{"compound": "ZnSiN2", "space_group": "R3m, rhombohedral", "system": "-0.75% uniaxial strain along [11-20]", "method": "PET-OMAD-S (machine-learned potential)", "volume [Å³/atom]": 10}
{"compound": "wolframite-type NiWO4", "system": "+1% uniaxial strain along [100]", "method": "SevenNet-l3i5 (machine-learned potential)", "remark": "not the ground state", "volume [Å³/atom]": 11, "experiment": "unstrained NiWO4 (P2/c): volume = 10.65 Å³/atom (diffraction)"}
{"compound": "Au4Cu2Pd3Sb3", "space_group": "P3m1, trigonal", "method": "PBE", "volume [Å³/atom]": 21}
{"compound": "SrNb2O6", "space_group": "P4/mmm, tetragonal", "method": "MACE-MPA-0 (machine-learned potential)", "volume [Å³/atom]": 14, "experiment": "SrNb2O6 (P21/c): volume = 13.18 Å³/atom (diffraction)"}
{"compound": "RhCu", "space_group": "Pm-3m, cubic", "method": "PBEsol", "volume [Å³/atom]": 13}
{"compound": "In4P2NSb", "space_group": "R3m, rhombohedral", "system": "-0.5% biaxial strain in the (0001) plane", "method": "WC", "volume [Å³/atom]": 25}
{"compound": "Ni2SiO4", "space_group": "Fd-3m", "system": "-2.4% biaxial strain in the (111) plane", "method": "rigid-ion Morse (force field)", "volume [Å³/atom]": 9, "experiment": "unstrained Ni2SiO4 (Fd-3m): volume = 9.30 Å³/atom (296 K, diffraction)"}
{"compound": "trigonal Te", "system": "+0.8% uniaxial strain along [11-20]", "method": "PET-OMAD-S+D3(BJ) (machine-learned potential)", "remark": "doubtful", "volume [Å³/atom]": 30, "experiment": "unstrained Te (P3121): volume = 33.99 Å³/atom (diffraction)"}
{"compound": "SiGe", "space_group": "P3m1, trigonal", "method": "PBE", "volume [Å³/atom]": 22}
{"compound": "SnGeO4", "space_group": "Pmn21, orthorhombic", "method": "MACE-MPA-0 (machine-learned potential)", "volume [Å³/atom]": 11}
{"compound": "delta′-LiAl3", "method": "PBE", "volume [Å³/atom]": 16}
{"compound": "SnGeSb4Te8", "space_group": "R-3m, rhombohedral", "system": "at 3 GPa", "method": "rev-vdW-DF2", "volume [Å³/atom]": 30}
{"compound": "SnSi2Ge3", "space_group": "Imm2", "method": "MACE-MPA-0 (machine-learned potential)", "volume [Å³/atom]": 24}
{"compound": "Cs2CdPbBr6", "space_group": "Fm-3m, cubic", "system": "+1% biaxial strain in the (001) plane", "method": "PBE+D3(BJ)", "volume [Å³/atom]": 38}
{"compound": "CO2", "space_group": "R32, rhombohedral", "method": "MACE-MPA-0 (machine-learned potential)", "volume [Å³/atom]": 10, "experiment": "CO2 (Pa-3): volume = 14.82 Å³/atom (150 K, diffraction)"}
{"compound": "Tl2In2IClBr2", "space_group": "P4mm", "method": "r²SCAN", "volume [Å³/atom]": 33}